DFT results

| formula | symmetry | system | theory | remark | top zone-centre optical mode [1/cm] | experiment |
|---|---|---|---|---|---|---|
| Rh$_{2}$Ir | #71 | - | PET-OMAD-S (machine-learned potential) | without LO-TO splitting | 207 | - |
| Ba2SrCa7Zn2 | I4mm | on the lattice of Ba2SrCa7Mg2 | PET-OMat-S (machine-learned potential) | without LO-TO splitting | 164 | - |
| La$_{4}$SnP | #123 | - | PET-MAD-S 1.6 (machine-learned potential) | without LO-TO splitting | 257 | - |
| chalcopyrite AgAlSe2 | I-42d | +2% uniaxial strain along [100], other dimensions held | DFT-PBEsol | without LO-TO splitting | 346 | - |
| Zr$_{2}$TiAu | #123 | - | DFT-HSE06 | without LO-TO splitting | 243 | - |
| Bi$_{2}$Sb$_{4}$O$_{8}$Se | #2 | - | DFT-PBEsol | without LO-TO splitting | 663 | - |
| SnCl$_{4}$ | #121 | - | HSE06+D3 | without LO-TO splitting | 390 | - |
| NiCu | R-3m | - | DFT-PBEsol | without LO-TO splitting | 293 | - |
| Mo$_{2}$Ag$_{2}$Cu | #107 | +2.4% uniaxial strain along [001], other dimensions held | DFT-PBEsol | without LO-TO splitting | 211 | - |
| InGaAlAs3 | Cm | - | DFT-r2SCAN | without LO-TO splitting | 353 | - |
| Cd$_{5}$PbSSe$_{5}$ | #146 | - | DFT-r2SCAN | without LO-TO splitting | 239 | - |
| ordered Sn$_{0.125}$Si$_{0.375}$Ge$_{0.5}$ | #156 | - | DFT (LDA) | without LO-TO splitting | 462 | - |
| LuCuS2 | P3m1 | - | DFT-PBEsol | without LO-TO splitting | 349 | - |
| Ba$_{3}$Y$_{2}$S$_{6}$ | #139 | - | DFT-PBEsol | without LO-TO splitting | 372 | - |
| ordered Mg$_{0.25}$Hg$_{0.5}$Zn$_{0.25}$Se | #111 | - | DFT-r2SCAN | without LO-TO splitting | 283 | - |
| MgZn$_{5}$CdO$_{7}$ | #8 | - | DFT-HSE06 | without LO-TO splitting | 603 | - |
| CaTiIrIn | #216 | - | N12 | without LO-TO splitting | 267 | - |
| Zn2Hg2SSeTe2 | Cmm2 | - | PET-OMAD-S (machine-learned potential) | without LO-TO splitting | 260 | - |
| Mg$_{3}$Zn$_{4}$S$_{7}$ | #160 | - | DFT-PBEsol | without LO-TO splitting | 418 | - |
| RhSn2 | Fm-3m | - | N12 | without LO-TO splitting | 164 | - |
| TlCl$_{2}$Br | #8 | at 3 GPa | r2SCAN+D3(BJ) | without LO-TO splitting | 258 | - |
| beta-HfMo$_{2}$O$_{8}$ | - | -1% biaxial strain in the (001) plane | DFT-PBEsol | without LO-TO splitting | 1004 | - |
| PbGeSi$_{6}$ | #8 | - | DFT-r2SCAN | without LO-TO splitting | 476 | - |
| Rb$_{2}$ZnO$_{2}$ | #72 | - | DFT-PBEsol | without LO-TO splitting | 464 | - |
| InGa$_{3}$Al$_{3}$Sb$_{7}$ | #160 | - | PET-OMAD-S (machine-learned potential) | without LO-TO splitting | 322 | - |
| Fe$_{3}$Ni$_{4}$Ga | #123 | - | SevenNet-0 (machine-learned potential) | without LO-TO splitting | 254 | - |
| Sr$_{2}$Fe$_{2}$OS$_{2}$Cl$_{2}$ | #139 | - | DFT-PBEsol | without LO-TO splitting | 355 | - |
| TiPd$_{2}$Zn | #139 | - | PET-OMAD-S (machine-learned potential) | without LO-TO splitting | 234 | - |
| TiMoSi2C4 | P3m1 | at 16 GPa | PET-OMat-S (machine-learned potential) | without LO-TO splitting | 844 | - |
| ScNb$_{3}$Zr$_{2}$ | #189 | - | DFT-PBEsol | without LO-TO splitting | 242 | - |
| hexagonal Ag$_3$Ru$_3$MoTa | P-6m2, #187 | - | PET-OMAD-S (machine-learned potential) | without LO-TO splitting | 242 | - |
| 2H beta-CuCNS | - | - | DFT-PBEsol | without LO-TO splitting | 2197 | CuCNS (3-layer polytype, R3m): highest zone-centre phonon 2173 cm⁻¹ (powder, Raman) |